{"compound": "Li₃WO₅H", "space_group": "#2", "method": "DFT-HSE06", "calculated band gap [eV]": 5.4}
{"compound": "platinum molybdenum sulfide (PtMoS₄)", "space_group": "#6", "method": "r2SCAN+rVV10", "calculated band gap [eV]": 0.7}
{"compound": "cesium barium tin telluride (Cs₂BaSnTe₄)", "space_group": "#121", "method": "r2SCAN+rVV10", "calculated band gap [eV]": 1.5}
{"compound": "intermetallic Ru₃Pt₃Ga", "space_group": "#2", "method": "DFT-r2SCAN", "calculated band gap [eV]": 0.0}
{"compound": "magnesium zinc oxide (MgZn₃O₄)", "space_group": "#121", "experiment": "Mg0.25Zn0.75O (alloy, wurtzite, P63mc): band gap 3.8 eV (film, 300 K, optical absorption)", "method": "DFT-HSE06", "calculated band gap [eV]": 3.1}
{"compound": "MoP₂S₂", "space_group": "#194", "method": "DFT-HSE06", "calculated band gap [eV]": 1.1}
{"compound": "hafnium telluride (Hf₃Te₅)", "space_group": "#15", "method": "r2SCAN+rVV10", "calculated band gap [eV]": 0.0}
{"compound": "intermetallic TaPdGa", "space_group": "#216", "method": "DFT-r2SCAN", "calculated band gap [eV]": 0.7}
{"compound": "chromium silicide (CrSi₃)", "space_group": "#51", "method": "DFT-r2SCAN", "calculated band gap [eV]": 0.0}
{"compound": "manganese iron boride (Mn₃FeB₁₆)", "space_group": "#10", "method": "DFT-r2SCAN", "calculated band gap [eV]": 0.0}
{"compound": "GeWO₅", "space_group": "#46", "method": "r2SCAN+rVV10", "calculated band gap [eV]": 2.9}
{"compound": "Rb₄NaGeO₃N₂H₃", "space_group": "#2", "method": "B3LYP", "calculated band gap [eV]": 3.2}
{"compound": "intermetallic Ni₂MnGa", "space_group": "#139", "experiment": "Ni2MnGa (phase not stated): band gap 0 eV (metallic, no gap)", "method": "DFT-PBEsol", "calculated band gap [eV]": 0.0}
{"compound": "intermetallic TaNi₄CuZn₄", "space_group": "#166", "method": "DFT-r2SCAN", "calculated band gap [eV]": 0.0}
{"compound": "natrotantite (Ta₄Na₂O₁₁)", "experiment": "band gap 4.1 eV (powder, UV-vis diffuse reflectance)", "method": "r2SCANh", "calculated band gap [eV]": 4.9}
{"compound": "cobalt iridium sulfide (CoIr₂S₅)", "space_group": "#11", "method": "r2SCAN+rVV10", "calculated band gap [eV]": 0.0}